Simulation summary

[LDA] PbSb2Te4 in R-3m: average volume per atom = 31.9 Å^3/atom
[PET-OMAD-S (machine-learned potential)] Ca2Sb in I4/mmm, #139, at the lattice parameters of La2Sb: shear modulus (VRH average) = 24.46 GPa, E_VRH = 56.83 GPa, elastic stiffness constant C11 = 66.58 GPa, elastic stiffness constant C12 = 12.28 GPa, elastic stiffness constant C13 = 11.07 GPa, elastic stiffness constant C33 = 51.83 GPa
[GGA-PBE] Ga3PSb2 in I-4m2, #119, at the lattice parameters of In3PSb2 (remark: without LO-TO splitting): highest-frequency Γ mode without LO–TO splitting = 237 cm^-1
[PBE+D3(BJ)] In3GaTe2Se2 in P3m1, +1% biaxial strain in the (0001) plane (remark: doubtful: the gap is so narrow that the bands may be crossed or inverted): calculated electronic band gap = 0.07 eV
[MACE-MPA-0 (machine-learned potential)] Cd3Zn3S5Se in P3m1, #156 (remark: without LO-TO splitting): highest-frequency Γ mode without LO–TO splitting = 309 cm^-1
[GGA-PBEsol] NbW2GeSi5 in Cm, #8: electronic DOS in a window of about ±0.2 eV centered on the Fermi energy = 0.259 states/eV per atom
[GGA-PBE] LaMnZn2 in P4/mmm, #123, ferromagnetic configuration: magnetic moment = 0.85 μ_B/atom
[GGA-PBE] Cs2PdI6 in I4/mmm, #139 (remark: without LO-TO splitting): highest-frequency Γ mode without LO–TO splitting = 200 cm^-1
[PET-MAD-S 1.6 (machine-learned potential)] hexagonal HfB2: elastic stiffness constant C44 = 222.9 GPa, Poisson's ratio (Voigt–Reuss–Hill average) = 0.098, polycrystalline longitudinal sound velocity = 6.420 km/s, polycrystalline transverse sound velocity = 4.286 km/s, Debye temperature from elastic wave velocities = 652.3 K; vs experiment: Poisson's ratio 0.12 (polycrystal), Debye temperature 499 K (calorimetric, low-temperature heat capacity)
[GGA-PBE] PtIr3GeSi3 in Pm, #6: electronic DOS in a window of about ±0.2 eV centered on the Fermi energy = 0.252 states/eV per atom
[GGA-PBE] TiPtP2Cl2 in P2/m, #10, at the lattice parameters of ZrPtP2Cl2 (remark: doubtful): electronic DOS in a window of about ±0.2 eV centered on the Fermi energy = 0.307 states/eV per atom
[rVV10] TaNbC2 in Fd-3m, #227 (remark: doubtful: it includes the strain energy of another functional's geometry): relative energy E_rel (reference: R-3m ordering) = -0.173 meV atom⁻¹
[GGA-PBEsol] Ta3NbO10 in Amm2, +1.5% uniaxial strain along [100], other dimensions held: CBM effective mass = 0.82 m_0
[HSE06@PBE] rutile MgF2 in P42/mnm, #136: calculated electronic band gap = 9.11 eV; vs experiment: optical gap 11.8 eV (single crystal)
[HSE] CoNiBr4, nanosheet: valence band maximum below the vacuum level = 7.37 eV
[GGA-PBEsol] MnFeNi6 in P4/mmm, #123, under an applied pressure of 5 GPa: relative change in volume ΔV/V0 = -2.237 %
[GGA-PBE] VMo2N3 in R32: ρ × λ parallel to the c axis = 6.053 10⁻¹⁶ Ω m²
[GGA-PBE] YLaSi2O7 in C2, #5 (remark: doubtful): direction-averaged hole mass mh (harmonic mean) = 2.342 m_0
[SevenNet-l3i5 (machine-learned potential)] Nb2TaGeO8 in Pmm2 (remark: doubtful: it relaxed to a cell whose proportions differ from the given one's by over 8%): average volume per atom = 11.4 Å^3/atom
[rigid-ion Morse (force field)] Mg2SiO4 in P-3m1, #164, +3% equibiaxial strain in (10-10), other strain components zero: E(ε) − E(0) = 16.79 meV atom⁻¹, average in-plane stress (tensile positive) = 7.654 GPa
[rigid-ion Morse (force field)] CaGe2O5 in P-1, +1.5% uniaxial strain along [010]: average volume per atom = 11.8 Å^3/atom; vs experiment: unstrained CaGe2O5 (P-1): volume 11.35 Å³/atom (diffraction)
[GW (G0W0@PBE)] GaAlAs2 in P-4m2, #115, under biaxial strain of -4.5% in the (001) plane: calculated min. direct gap = 1.971 eV
[LDA (VWN)] B2 TiCo, -2.25% [111] uniaxial strain, lateral dimensions fixed: electronic DOS in a window of about ±0.2 eV centered on the Fermi energy = 1.359 states/eV per atom, Fermi-surface average of vF = 3.243 10⁵ m/s, largest on-site spin moment = 0.000 μ_B
[GGA-PBEsol] InGa2AlO6 in R3, #146 (remark: doubtful): direction-averaged hole mass mh (harmonic mean) = 1.587 m_0